According to PBEsol, a rhombohedral ScAlN2(11-20) slab (space group R-3m) (9.1-Å-thick slab) has a calculated Eg of 0.83 eV.
When CdS (F-43m) is measured, the band gap is 2.4 eV (zincblende, 300 K, direct). According to HSE06@PBE, zinc-blende CdS (space group F-43m) has a calculated Eg of 1.92 eV.
According to PBEsol, monoclinic Ir4Pt2NiPdSi8 (space group Cm) has a calculated Eg of 0.00 eV.
Experiment gives Ga0.2In0.8Sb (alloy, F-43m) a band gap of 0.23 eV (polycrystal, 300 K, electrical and optical). According to r2SCAN, orthorhombic In4GaSb5 (space group Imm2) has a calculated Eg of 0.18 eV.
As measured, Si0.5Ge0.5 (alloy, amorphous) has an optical gap of 1.45 eV (film, hydrogenated a-Si,Ge:H, about 50 at.% Ge, glow discharge, Tauc plot). At the rSCAN level, a zinc-blende SiGe(110) slab (slab thickness 5.9 Å, H-passivated) shows a calculated Eg of 1.77 eV.
In experiments on SrTiO3 (I4/mcm), the band gap is 3.22 eV (perovskite, single crystal, 8 K, photoluminescence). At the mBJ level, tetragonal SrTiO3 shows a calculated Eg of 2.97 eV.
According to HSE06@PBE, rhombohedral Pb2SnSiO6 (space group R-3) has a calculated Eg of 3.01 eV.
According to HSE06, rhombohedral ScInAl2O6 (space group R3) has a calculated Eg of 5.20 eV.